First-principles data

compound, symmetry, system, measured, method, remark, result
ordered Sn₀.₅Si₀.₅O₂, "Cmmm, No. 65", -, -, AM05, -, computed energy gap 1.73 eV
Nb₃W₃Co₆Pt, "Cm, No. 8", -, -, PET-OMat-S (machine-learned potential), -, average volume per atom 13.7 A^3/atom
Hg2ZnTe3, Imm2, -, -, r2SCAN meta-GGA, -, softest optical mode frequency at q = 0 (negative if unstable) 21.39 cm⁻¹
AlGaN2, Pmc21, -, -, PET-OMAD-S+D3(BJ) (machine-learned potential), -, formation enthalpy -1.12 eV/atom
Co₄FePt₃, "I4/mmm, No. 139", "+3% biaxial strain in the (001) plane, other dimensions held", -, GGA-PBE, -, "total DOS at the Fermi energy 1.272 states/eV per atom; maximum spin magnetic moment on a single atom 3.050 μB; average in-plane normal stress (+ tensile, − compressive) 11.76 GPa"
ordered BaTi₀.₅Zr₀.₅O₃, "P4/mmm, No. 123", -, -, PBEsol+U, -, G_VRH 105.3 GPa; Hill Young's modulus EH 261.4 GPa; single-crystal elastic constant C11 317.5 GPa; single-crystal elastic constant C12 92.26 GPa; single-crystal elastic constant C13 93.49 GPa
Na₂PtO₂, "Immm, No. 71", +1% uniaxial strain along [001], -, GGA-PBE, -, energy relative to the unstrained structure 0.350 meV atom⁻¹; applied uniaxial stress (σ > 0 for tension) 0.936 GPa
Zr₂Ni₃Si, "P6₃/mmc, No. 194", -, -, GGA-PBE, -, average volume per atom 14.2 A^3/atom
CoB, P63/mmc, -, CoB (Pnma): volume 7.86 Å³/atom (diffraction), LAK, -, average volume per atom 8.2 A^3/atom
ZrGeO4, Cmmm, -, -, GGA-PBE, -, mh* (harmonic average over directions) 1.757 m_0; G_VRH 102.4 GPa; Hill Young's modulus EH 262.0 GPa; Poisson's ratio νH in the Hill approximation 0.280; longitudinal sound velocity vl (polycrystalline) 7.805 km/s
V₆Cu₂CO, "P4/mmm, No. 123", +3% biaxial strain in the (001) plane, -, GGA-PBE, -, strain along the (001) plane normal -2.142 %
CuGaW₂O₈, "P2, No. 3", +1.5% biaxial strain in the (010) plane, -, GGA-PBE, -, "energy relative to the unstrained structure 3.633 meV atom⁻¹; average in-plane normal stress (+ tensile, − compressive) 3.698 GPa"
ordered Ge₀.₁Si₀.₉, "Cm, No. 8", -2% uniaxial strain along [010], -, HSE06@PBE, -, computed energy gap 0.96 eV
VNbCN, "P3m1, No. 156", -1.5% biaxial strain in the (11-20) plane, -, GGA-PBE, -, strain along the (112̄0) plane normal 0.948 %
ordered Al₀.₂₅Ga₀.₇₅As, "Cc, No. 9", -, -, PBE+D3(BJ), doubtful: it includes the strain energy of another functional's geometry, formation enthalpy -0.31 eV/atom
IrCu₃Al₈, "C222, No. 21", +3% biaxial strain in the (010) plane, -, r2SCAN meta-GGA, -, average volume per atom 15.2 A^3/atom
Nb₂TiVO₈, "Pmmm, No. 47", -, -, r2SCAN meta-GGA, "doubtful: the cells may be in different spin or electronic states, so their differences needn't come from the stated change", electronic DOS in a window of about ±0.4 eV centered on the Fermi energy 0.389 states/eV per atom
HfTi₄Nb₂N₇, "R3m, No. 160", on the lattice of HfTi4V2N7, -, GGA-PBEsol, -, electronic DOS in a window of about ±0.4 eV centered on the Fermi energy 0.376 states/eV per atom
HfTiN, "Pmn2₁, No. 31", -, -, GGA-PBE, -, total DOS at the Fermi energy 0.470 states/eV per atom
AuAgO, "F4̄3m, No. 216", -, -, GGA-PBE, -, average volume per atom 16.4 A^3/atom
ordered Sn₀.₅Ge₀.₂₅Si₀.₂₅O₂, "Pmmm, No. 47", -1.6% uniaxial strain along [100], -, GGA-PBE, -, mh* (harmonic average over directions) 1.656 m_0; energy relative to the unstrained structure 2.863 meV atom⁻¹; applied uniaxial stress (σ > 0 for tension) -5.229 GPa
ordered Ba₀.₅Ca₀.₅ZrO₃, "Pmm2, No. 25", -, -, DFT-LDA, -, formation enthalpy -3.64 eV/atom
ordered Hf₀.₅Ti₀.₅Si₂, "Amm2, No. 38", -, -, DFT-LDA, -, computed energy gap 0.00 eV
Hg2SeTe, P-4m2, -4.5% uniaxial strain along [001], -, GGA-PBE, -, average strain perpendicular to the loading direction 1.867 %